DFT results

When LiAgF₂ (space group R-3m) is calculated with HSE06, the magnetic moment is 0.00 μB per atom.

We ran r²SCAN+U on Li3FePtO5 (space group P21/m) and found that its magnetic moment is 0.00 μB per atom.

When Na₃LaO₃ (space group Pm-3m) is calculated with r²SCAN, the volume per atom is 16.4 Å³ per atom.

We ran PBEsol+DMFT at 600 K, paramagnetic on CaMnO₃ (space group R-3c) (double counting: following, kelvin: 600) and found that its DMFT gap in the paramagnetic phase is 1.6 eV, its maximum persistent local moment μ_loc (one Cartesian component, paramagnetic DMFT) is 2.9 μB and its largest single-axis instantaneous local moment from dynamical mean-field theory is 3.12 μB. As measured, CaMnO3 (Pnma) has a band gap of 1.55 eV (onset of optical conductivity).

When ordered Na₀.₂₅Li₀.₇₅N (space group Pm) is calculated with r²SCAN, the magnetic moment is 0.00 μB per atom.

When KV2O4 (space group P21/m) is calculated with PBE, the magnetic moment is 0.43 μB per atom.

When CaPbF₆ (space group Cmcm) is calculated with HSE06, the volume per atom is 22.1 Å³ per atom.

We ran r²SCAN on SrCa₂MgSn₂ (space group I-42d) and found that its magnetic moment is 0.00 μB per atom.

When Fe₃VO₆ (space group Pna2₁) is calculated with r²SCAN+U, the computed E_gap is 1.16 eV.

When Pb₈Fe₃F₂₄ (space group P-1) is calculated with r²SCAN+U, the heat of formation is -2.61 eV atom⁻¹.

We ran r²SCAN on LaNi₉Si₄ (space group I4/mcm) and found that its volume per atom is 12.3 Å³ per atom. As measured, LaNi9Si4 (I4/mcm) has a volume of 12.71 Å³/atom (diffraction).

We ran r²SCAN+rVV10 on K₂Hg₃Sn₂S₈ (space group Aea2) and found that its volume per atom is 27.1 Å³ per atom. When K2Hg3Sn2S8 (Aea2) is measured, the volume is 27.20 Å³/atom (293 K, diffraction).

We ran HSE06 on RbBeNbO₄ (space group I-4) and found that its magnetic moment is 0.00 μB per atom.

We ran r²SCAN on ZrNi₄As₂ (space group P4₂/mnm) and found that its discrepancy between the Ni d states below the Fermi level and those of Pd is 0.50 eV.

When HfIr₃B₄ (space group P6₃/m) is calculated with r²SCAN, the heat of formation is -0.56 eV atom⁻¹.

We ran r²SCAN+U on KMgFeF₆ (space group Ima2) and found that its volume per atom is 15.4 Å³ per atom.